Calculated properties

We ran DFT (LDA) on neutral Vac<sub>Tl</sub> in TlAlF<sub>4</sub> (thallium tetrafluoroaluminate) (space group I4/mcm) (supercell size: 24 atoms, reference: pure elements) (remark: doubtful: it includes the strain energy of another functional's geometry) and found that its formation energy is 3.00 eV.
We ran DFT (LDA) on the (100) surface of SnGeO4 (space group P-421m) (9.3 Å film) and found that its computed smallest direct gap is 1.206 eV.
We ran DFT (LDA) on a (11-20) thin film of TaN (tantalum(III) nitride) (roughly 10 angstroms thick) and found that its work function is 4.66 eV.
When PbCrO<sub>4</sub> (lead(II) chromate) (space group Cmmm) is calculated with PET-OMat-S (machine-learned potential) (remark: without LO-TO splitting), the highest zone-center phonon is 656 cm-1. Experimentally, PbCrO4 (P21/c) has a highest zone-centre phonon of 879 cm⁻¹ (295 K, Raman scattering).
We ran DFT (PBE) on alpha-quartz GeO2 (space group P3121) and found that its bulk modulus is 38 GPa. In experiments on it, the bulk modulus is 39.1 GPa (α-quartz).
When the (001) surface of MnS<sub>2</sub> (manganese disulphide) (space group Pa-3) (8.2 Å thin film) is calculated with DFT (PBEsol) (remark: doubtful), the density of states within about 0.2 eV of the Fermi level is 0.461 states/eV per atom, the spin polarisation near the Fermi level is -3.05 % and the largest spin moment on one atom is 2.686 μB.
We ran DFT (LDA) on a (111)-oriented antifluorite dimagnesium stannide surface (7.9 Å thin film) and found that its computed smallest direct gap is 0.979 eV. As measured, bulk Mg2Sn (Fm-3m) has a smallest direct gap of 1.2 eV.
When the (10-10) surface of ZrTa2C3 (space group P-3m1) (11.1 Å film) is calculated with WC (remark: doubtful: it includes the strain energy of another functional's geometry), the surface energy is 3.96 J/m2.